{"compound": "GaIn2PAs2", "space_group": "#8", "method": "PBE0@PBE", "calculated smallest direct gap [eV]": 1.466}
{"compound": "GeSe", "system": "Va_Se⁰ center in a sheet, 36-site supercell", "method": "HSEsol", "remark": "doubtful", "ionization energy [eV]": 4.5}
{"compound": "Pt2B(10-10)", "space_group": "#194", "system": "10.2 Å slab", "method": "PBE", "surface energy [J/m2]": 1.1}
{"compound": "cubic PbCsI3", "method": "PBE", "volume [Å³/atom]": 52, "observed": "PbCsI3 (Pnma): volume 47.46 Å³/atom (295 K, diffraction)"}
{"compound": "BN(110)", "space_group": "#216", "system": "9.0 Å slab", "method": "PBE0@PBE", "electron affinity [eV]": 3.5, "observed": "BN (cubic, F-43m): electron affinity -0.3 eV"}
{"compound": "ZrHfCa2S6", "space_group": "#26", "method": "r2SCAN", "remark": "doubtful: it includes the strain energy of another functional's geometry", "energy of mixing from CaZrS3 and CaHfS3 in the Pnma structure [meV/atom]": 0.190}
{"compound": "WTe2", "system": "sheet", "method": "PET-OMat-S (machine-learned potential)", "highest zone-centre vibration of the computed cell [cm⁻¹]": 242.1}
{"compound": "alpha-MoB2", "space_group": "#191", "system": "Va_Mo⁰ center, 24-site supercell", "method": "r2SCAN", "mean outward shift of the defect site's first shell of neighbours [Å]": -0.044, "largest shift of a host atom [Å]": 0.047}